Calculated properties

Crystal; Symmetry; lab value; Functional; Remark; Result
hexagonal trisodium phosphide; P6_3/mmc; -; r2SCAN; -; "maximum eigenvalue of the hole effective-mass tensor 6.01 m_0; splitting between the top two valence bands at the VBM 0.00 eV; hole Fermi surface complexity factor 3.2"
marcasite-type ruthenium diphosphide; Pnnm; -; r2SCAN+rVV10; -; formation energy -0.7 eV per atom
thorium diboride (ThB2); P6/mmm; -; phonons alone in PBEsol, at 300 K; -; electronic mean free path ℓ at T = 300 K 13.0 nm
ZnCuS4; P2_1/c; -; r2SCAN; -; "optical transmission window width above the lowest-energy plasmon 0.70 eV; hyperbolic bandwidth 0.00 eV; CIELAB chroma 11; CIELAB L* 54; redness (a*) -6; colour coordinate b* -10"
Zr2SiSb3; P4/nmm; -; r2SCAN+rVV10; -; "crystallographic density Dx 7.14 g/cm³; energy above the convex hull of competing phases 97 meV/atom; cohesive energy (E_coh) 4.76 eV per atom; DOS at the Fermi level 0.34 per eV per atom"
AlZn2LiTe4; I-4; -; r2SCAN; -; magnetic moment per atom 0.0 μB per atom
RuLiAs; P4/nmm; -; PBEsol; -; "phonon-limited resistivity along the most conductive direction at 300 K 16.15 μΩ-cm; electrical resistivity anisotropy ratio (max/min) 9.62; electron-phonon resistivity at 77 K in the Ziman approximation 3.32 μΩ-cm; phonon-limited temperature coefficient of resistivity α (300 K) 0.37 % per K; Drude scattering time τ at 300 K 21.3 fs; plasma frequency (PBEsol) 3.16 eV"
dolomite-type MgSnB2O6; -; -; r2SCAN; -; "crystallographic density Dx 4.52 g/cm³; energy above the convex hull of competing phases -30 meV/atom; cohesive energy (E_coh) 5.96 eV per atom"
YNiAl4Ge2; R-3m; -; PBEsol; -; "electrical resistivity anisotropy ratio (max/min) 1.92; phonon-limited resistivity along the most conductive direction at 300 K 13.03 μΩ-cm; line resistivity at 8 nm linewidth and 300 K (square cross-section) 35.0 μΩ-cm; Drude scattering time τ at 300 K 24.9 fs; plasma frequency (PBEsol) 3.56 eV; electron-phonon resistivity at 77 K in the Ziman approximation 1.63 μΩ-cm"
V7Pt; Im-3m; -; r2SCAN; -; magnetic moment per atom 0.0 μB per atom
Hg3Ca; P6_3/mmc; -; phonons alone in PBEsol, at 300 K; -; electronic mean free path ℓ at T = 300 K 6.7 nm
SnTi2; P6_3/mmc; volume 17.81 Å³/atom (diffraction); PBEsol, at 300 K with vibrations; -; vibrationally corrected PBEsol equilibrium volume at 300 K 17.89 Å3/atom
AgKSe; P4/nmm; -; a calculation of effective masses (r2SCAN on HSE06's structure, without spin-orbit coupling); -; "average hole effective mass 0.95 m_0; DOS effective mass of electrons mde 0.19 m_0; lightest principal electron mass 0.19 m_0; maximum directional electron effective mass 0.23 m_0; CB to CB+1 separation ΔE at the CBM k-point 2.14 eV; density of states effective mass of holes mdh 3.31 m_0"
ThGaSbO6; P312; -; BEEF-vdW; -; volume 13 Å3/atom
NbRb3Te4; Cmc2_1; -; r2SCAN+rVV10; -; formation energy -1.0 eV per atom
CaCdPb; P-62m; -; r2SCAN; -; volume 28 Å3/atom
magnesium iodate (Mg(IO3)2); P2_1; -; G0W0 with spin-orbit coupling; -; calculated energy gap 6.0 eV
BaHf(BO3)2; R-3c; -; r2SCAN; -; total (electronic + ionic) dielectric constant 12
1H-AlCaSi; -; -; r2SCAN; -; energy above the convex hull of competing phases -2 meV/atom
Sc4Re5Al3; P-6m2; -; PBEsol, quasi-harmonic to first order; -; "mean linear thermal expansivity at 300 K calculated with the PBEsol functional 6.7 ppm/K; PBEsol mean coefficient of linear thermal expansion (CLTE) between 300 and 1000 K 7.1 ppm/K; mode-averaged Grüneisen parameter at 300 K calculated with the PBEsol functional 1.39; PBEsol thermal pressure coefficient at 300 K 3.18 MPa/K"
Si2SbH; Pnma; -; r2SCAN+D4; -; formation energy 0.1 eV per atom
Th2Pd2P; I4/mmm; -; r2SCAN+rVV10; -; "spin polarization P of the electric current (P < 0 for minority spin) 0.0 %; Fermi velocity (RMS average) 4.91 10⁵ m/s; ωp,min over all directions 1.30 eV; ρλ product 21.4 10⁻¹⁶ Ω m²; best-axis resistivity scaling figure of merit ρ0 × λ 15.2 10⁻¹⁶ Ω m²; product of bulk resistivity and mean free path along the least favourable axis 124.8 10⁻¹⁶ Ω m²"
GaPtBa; Pnma; -; PBE; -; magnetic moment per atom 0.0 μB per atom
Tl2HfSe3; C2/m; -; r2SCAN+rVV10; -; "lowest optical phonon frequency ω_opt(Γ) 22 1/cm; frequency of the highest optical mode at the Γ point (LO–TO splitting included) 203 1/cm"
CdI2-type hafnium(IV) selenide; -; -; r2SCAN+D4; -; electron effective mass m* 0.53 m_0
SrCu2O2; Fmmm; SrCu2O2 (I41/amd): band gap 3.3 eV; r2SCAN; -; calculated energy gap 1.0 eV
HoTa4C5; I4/m; -; r2SCAN; 4f moments left out; magnetic moment per atom 0.0 μB per atom
Sn2Pt3Li; R-3m; -; r2SCAN; -; room-temperature resistivity 12 μΩ-cm
B4 magnesium monosulfide; -; -; r2SCAN+rVV10; -; "DOS effective mass of electrons mde 0.28 m_0; lightest principal electron mass 0.28 m_0; maximum directional electron effective mass 0.29 m_0; CB to CB+1 separation ΔE at the CBM k-point 1.28 eV; density of states effective mass of holes mdh 1.80 m_0; minimum eigenvalue of the hole effective-mass tensor 0.57 m_0"
NaTCM (NaC4N3); P6_322; -; DD-r2SCANH; -; DD-r2SCANH minimum direct gap minus fundamental gap 0.27 eV
caesium hexafluorohafnate (Cs2HfF6); P-3m1; -; r2SCAN; -; "ion-clamped dielectric constant 2.23; lowest optical phonon frequency 56 1/cm; frequency of the highest optical mode at the Γ point (LO–TO splitting included) 581 1/cm; greatest of the three principal refractive indices 1.50; largest principal component of the Born dynamical charge on hafnium 4.50 e"
Pb2K; Fd-3m; -; r2SCAN; -; formation energy -0.3 eV per atom